Calculated properties

Calculations on L12 Pt3Al (+1.6% biaxial strain in the (110) plane, other dimensions held) with DFT (LDA) yield a density of electronic states g(E) within roughly 0.2 eV on either side of the Fermi level of 0.707 states/eV per atom, a Fermi-surface average of v_F of 3.741 10⁵ m/s, an E(ε) − E(0) of 13.76 meV/atom and a mean in-plane stress (negative in compression) of 9.053 GPa.
Calculations on tetragonal InPd6Te [P4/mmm] (+1% uniaxial strain along [110]) with DFT-PBEsol yield a density of electronic states g(E) within roughly 0.2 eV on either side of the Fermi level of 0.529 states/eV per atom, an E(ε) − E(0) of 0.634 meV/atom and a uniaxial stress (tension positive) of 1.325 GPa.
Calculations on rhombohedral Ti5Ga2N3 [R-3m] (at 6 GPa) with DFT-r2SCAN yield a density of electronic states g(E) within roughly 0.2 eV on either side of the Fermi level of 0.487 states/eV per atom.
Calculations on CrS [P63/mmc] with DFT-r2SCAN (remark: not the ground state) yield a density of electronic states g(E) within roughly 0.2 eV on either side of the Fermi level of 0.421 states/eV per atom, a Fermi-surface average of v_F of 2.821 10⁵ m/s, a spin polarization near the Fermi level of 76.23 % and a highest spin moment of any atom of 3.519 μB. As measured, CrS (monoclinic, C2/c) has an ordered moment of 3.4 μB (for Cr, neutron diffraction).
With optB88-vdW, we obtain for tetragonal La4O3 [I4/mmm] (+1% biaxial strain in the (001) plane, other dimensions held) a density of electronic states g(E) within roughly 0.2 eV on either side of the Fermi level of 0.748 states/eV per atom.
With DFT-PBEsol, we obtain for rhombohedral Hf2Ga2C [R-3m] a density of electronic states g(E) within roughly 0.2 eV on either side of the Fermi level of 0.441 states/eV per atom.
With DFT-PBEsol, we obtain for tetragonal BaPbTa2O6 [P4/mmm] a density of electronic states g(E) within roughly 0.2 eV on either side of the Fermi level of 0.339 states/eV per atom.
Calculations on tetragonal PbSnO2Br2 [P4mm] with rev-vdW-DF2 yield a density of electronic states g(E) within roughly 0.2 eV on either side of the Fermi level of 0.512 states/eV per atom.
With DFT-r2SCAN, we obtain for tetragonal Ti2Ag [I4/mmm] (+0.75% uniaxial strain along [100]) a density of electronic states g(E) within roughly 0.2 eV on either side of the Fermi level of 0.555 states/eV per atom, a Fermi-surface average of v_F of 3.821 10⁵ m/s, an E(ε) − E(0) of 0.206 meV/atom and a uniaxial stress (tension positive) of 0.894 GPa.
With DFT-HSE06, we obtain for tetragonal VPd6In [P4/mmm] a density of electronic states g(E) within roughly 0.2 eV on either side of the Fermi level of 0.406 states/eV per atom, a spin polarization near the Fermi level of 2.48 % and a highest spin moment of any atom of 1.990 μB.
With DFT-HSE06, we obtain for trigonal CoCu2Al3 [P-3m1] a density of electronic states g(E) within roughly 0.2 eV on either side of the Fermi level of 0.195 states/eV per atom.
With DFT-HSE06, we obtain for tetragonal LaMnGe [P4/nmm] (+2% uniaxial strain along [001]) a density of electronic states g(E) within roughly 0.2 eV on either side of the Fermi level of 0.400 states/eV per atom, a spin polarization near the Fermi level of -58.80 % and a highest spin moment of any atom of 3.982 μB. Experimentally, unstrained LaMnGe (P4/nmm) has an ordered moment of 2.41 μB (for Mn, 280 K, neutron powder diffraction).
With DFT-PBEsol, we obtain for tetragonal CuTi4Al5 [P4/mmm] a density of electronic states g(E) within roughly 0.2 eV on either side of the Fermi level of 0.738 states/eV per atom, a shear modulus (VRH average) of 68.67 GPa, a Hill-averaged Young's modulus of 173.5 GPa, a C11 of 207.1 GPa, a C12 of 61.90 GPa and a C13 of 100.6 GPa.
With DFT (LDA), we obtain for tetragonal WPdNi2Ge2 [P4mm] (+2.25% shear strain between [110] and [001]) a density of electronic states g(E) within roughly 0.2 eV on either side of the Fermi level of 0.765 states/eV per atom.
Calculations on tetragonal SrVCoP2 [I-4m2] with DFT-r2SCAN yield a density of electronic states g(E) within roughly 0.2 eV on either side of the Fermi level of 0.604 states/eV per atom, a spin polarization near the Fermi level of -26.01 % and a highest spin moment of any atom of 1.228 μB.
With DFT-HSE06, we obtain for trigonal InGeP [P3m1] a density of electronic states g(E) within roughly 0.2 eV on either side of the Fermi level of 0.263 states/eV per atom and a Fermi-surface average of v_F of 10.90 10⁵ m/s.
With SCAN+rVV10, we obtain for tetragonal Ti2Fe2Ir2SnAl [P-4m2] (-3% uniaxial strain along [110], other dimensions held) a density of electronic states g(E) within roughly 0.2 eV on either side of the Fermi level of 0.258 states/eV per atom, a spin polarization near the Fermi level of 95.50 % and a highest spin moment of any atom of 0.884 μB.
With DFT-PBEsol, we obtain for rhombohedral Cu3Se2 [R32] (+1.2% biaxial strain in the (0001) plane) a density of electronic states g(E) within roughly 0.2 eV on either side of the Fermi level of 0.736 states/eV per atom, an E(ε) − E(0) of 1.055 meV/atom and a mean in-plane stress (negative in compression) of 1.231 GPa.
With WC, we obtain for tetragonal WRh3 [I4/mmm] a density of electronic states g(E) within roughly 0.2 eV on either side of the Fermi level of 0.704 states/eV per atom.
With DFT-PBEsol, we obtain for tetragonal Ir4CoAl5 [P4/mmm] (-1.2% biaxial strain in the (001) plane) a density of electronic states g(E) within roughly 0.2 eV on either side of the Fermi level of 0.315 states/eV per atom, an E(ε) − E(0) of 5.013 meV/atom, a mean in-plane stress (negative in compression) of -4.298 GPa and a spin polarization near the Fermi level of 10.32 %.
Calculations on trigonal ZnBi2 [P-3m1] with DFT-r2SCAN (remark: doubtful: the cells may differ in a second way, such as a distortion that only some of them made, so their differences needn't come from the stated change) yield a density of electronic states g(E) within roughly 0.2 eV on either side of the Fermi level of 0.448 states/eV per atom.
Calculations on rhombohedral Zr2PbB [R-3m] with HISS yield a density of electronic states g(E) within roughly 0.2 eV on either side of the Fermi level of 0.224 states/eV per atom and a Fermi-surface average of v_F of 7.371 10⁵ m/s.
With rSCAN, we obtain for hexagonal Mn3Ga [P63/mmc] (at 4 GPa) (remark: not the ground state) a density of electronic states g(E) within roughly 0.2 eV on either side of the Fermi level of 0.864 states/eV per atom, a spin polarization near the Fermi level of -12.70 % and a highest spin moment of any atom of 1.936 μB. In the lab, Mn3Ga (I4/mmm) at ambient pressure shows an ordered moment of 3 μB (powder, for Mn, neutron diffraction).
Calculations on tetragonal CuAl8 [I4/mmm] (+1% biaxial strain in the (001) plane) with DFT (LDA) yield a density of electronic states g(E) within roughly 0.2 eV on either side of the Fermi level of 0.337 states/eV per atom.
Calculations on rock-salt LaS [Fm-3m] with DFT-PBEsol yield a density of electronic states g(E) within roughly 0.2 eV on either side of the Fermi level of 0.561 states/eV per atom, a shear modulus (VRH average) of 43.43 GPa, a Hill-averaged Young's modulus of 112.2 GPa, a C11 of 220.9 GPa, a C12 of 24.59 GPa and a C44 of 23.35 GPa.
Calculations on rhombohedral MoTi2NbN4 [R3m] with DFT-PBEsol yield a density of electronic states g(E) within roughly 0.2 eV on either side of the Fermi level of 0.466 states/eV per atom.
With DFT-PBEsol, we obtain for Mg2Pt3Si [R-3m] a density of electronic states g(E) within roughly 0.2 eV on either side of the Fermi level of 0.243 states/eV per atom.
Calculations on tetragonal ScPtCu2 [P4/mmm] with r²SCAN+SOC yield a density of electronic states g(E) within roughly 0.2 eV on either side of the Fermi level of 0.594 states/eV per atom.
With DFT (LDA), we obtain for SnTe3 [P4/nmm] a density of electronic states g(E) within roughly 0.2 eV on either side of the Fermi level of 0.460 states/eV per atom, a shear modulus (VRH average) of 15.88 GPa, a Hill-averaged Young's modulus of 43.35 GPa, a C11 of 82.94 GPa, a C12 of 60.35 GPa and a C13 of 28.48 GPa.
Calculations on rhombohedral Ti4Mo3 [R-3m] with SCAN+rVV10 yield a density of electronic states g(E) within roughly 0.2 eV on either side of the Fermi level of 1.538 states/eV per atom.
Calculations on tetragonal PdAuGa2 [P4/mmm] with DFT-PBEsol yield a density of electronic states g(E) within roughly 0.2 eV on either side of the Fermi level of 0.275 states/eV per atom.
With DFT-r2SCAN, we obtain for tetragonal Ir2AgZn5 [I4/mmm] a density of electronic states g(E) within roughly 0.2 eV on either side of the Fermi level of 0.351 states/eV per atom.